DFT results

Compound, Space group, Case, measured, Functional, Result
NiV2TiSi2, R-3m, -, -, r²SCAN, lattice constant a 3.725 Å; lattice constant c 23.25 Å; density 4.718 g/cm³; mean distance to the nearest neighbour 2.411 Å
Pd2Pt2Ca2P3, I-4m2, -, -, r²SCAN, lattice constant a 4.112 Å; lattice constant c 19.01 Å; density 8.018 g/cm³; mean distance to the nearest neighbour 2.517 Å
CS2 (carbon disulfide), Cmce, -, "a = 6.344, b = 5.524, c = 8.997 Å (single crystal, 143 K, single-crystal X-ray diffraction, on the paper's own axes), density = 1.554 g/cm³", HSE06+D3, lattice constant a 6.636 Å; lattice constant b 5.610 Å; lattice constant c 9.511 Å; density 1.428 g/cm³; mean distance to the nearest neighbour 1.542 Å; shortest distance from S to its first shell of neighbours 1.542 Å
Pd (palladium), Fm-3m, (111) plane strained biaxially by +0.75%, "unstrained Pd (Fm-3m): a = 3.9 Å (photographic X-ray diffraction); unstrained Pd (cubic, Fm-3m): density = 12 g/cm³ (293 K)", r²SCAN, lattice constant a 3.923 Å; density 11.71 g/cm³; mean distance to the nearest neighbour 2.760 Å; shortest distance from Pd to its first shell of neighbours 2.760 Å; longest distance from Pd to its first shell of neighbours 2.788 Å; strain normal to the (111) plane -0.794 %
HfS3 (hafnium trisulfide), P2_1/m, -3% [100] uniaxial strain, "HfS3 (monoclinic ZrSe3-type, P21/m): a = 5.114, b = 3.608, c = 8.974 Å (powder XRD, on the paper's own axes); unstrained HfS3 (P21/m): density = 5.7 g/cm³", HSE06+D3, lattice constant a 4.926 Å; lattice constant b 3.592 Å; lattice constant c 9.161 Å; density 5.664 g/cm³; mean distance to the nearest neighbour 2.315 Å; shortest distance from S to its first shell of neighbours 2.053 Å
Ge3Si4C3, R3m, +4.5% uniaxial strain along [11-20], -, r²SCAN, lattice constant a 3.457 Å; lattice constant c 43.65 Å; density 3.942 g/cm³; mean distance to the nearest neighbour 1.990 Å; shortest distance from Si to its first shell of neighbours 1.884 Å; longest distance from Si to its first shell of neighbours 2.395 Å
CrPS4, -, sheet, -, GGA-PBEsol, lattice constant a 7.163 Å; lattice constant b 10.79 Å; mean distance to the nearest neighbour 2.107 Å; height between the outermost atoms 3.629 Å
MoWV2S8, Imm2, -, -, rev-vdW-DF2, lattice constant a 3.165 Å; lattice constant b 24.19 Å; lattice constant c 5.482 Å; density 5.048 g/cm³; mean distance to the nearest neighbour 2.381 Å
WGaP, C2, -, -, r²SCAN, lattice constant a 4.563 Å; lattice constant b 8.869 Å; lattice constant c 6.429 Å; density 10.91 g/cm³; mean distance to the nearest neighbour 2.485 Å; β of the conventional cell 92.88 °
Co2Ir3Al4, Pmmm, spins parallel, -, GGA-PBEsol, lattice constant a 4.191 Å; lattice constant b 4.207 Å; lattice constant c 8.267 Å; density 9.142 g/cm³; mean distance to the nearest neighbour 2.485 Å
MoTaAsP, Imm2, +0.75% [100] uniaxial strain, -, r²SCAN, lattice constant a 3.334 Å; lattice constant b 3.367 Å; lattice constant c 11.38 Å; density 9.956 g/cm³; mean distance to the nearest neighbour 2.510 Å; shortest distance from Ta to its first shell of neighbours 2.528 Å
GaSe, I4/mmm, -, GaSe (phase not stated): density = 5.03 g/cm³ (298 K), r²SCAN, lattice constant a 3.938 Å; lattice constant c 10.55 Å; density 6.038 g/cm³; mean distance to the nearest neighbour 2.469 Å; shortest distance from Ga to another atom 2.469 Å
Li3MoO3F3, R3, -, -, HSE, lattice constant a 5.057 Å; lattice constant c 13.94 Å; density 3.579 g/cm³; mean distance to the nearest neighbour 1.885 Å
Zn4FeSc2Ge2, I4/mmm, alternating spin-up and spin-down (001) planes, -, r²SCAN, lattice constant a 3.905 Å; lattice constant c 19.95 Å; density 6.031 g/cm³; mean distance to the nearest neighbour 2.599 Å
TaNb2Mo8, C2/m, +1% biaxial strain in the (001) plane, -, r²SCAN, lattice constant a 13.29 Å; lattice constant b 4.546 Å; lattice constant c 6.920 Å; density 10.47 g/cm³; mean distance to the nearest neighbour 2.714 Å; shortest distance from Nb to its first shell of neighbours 2.750 Å
SnInAg, C2/m, -, -, r²SCAN, lattice constant a 7.876 Å; lattice constant b 4.547 Å; lattice constant c 8.710 Å; density 7.626 g/cm³; mean distance to the nearest neighbour 2.836 Å; β of the conventional cell 107.6 °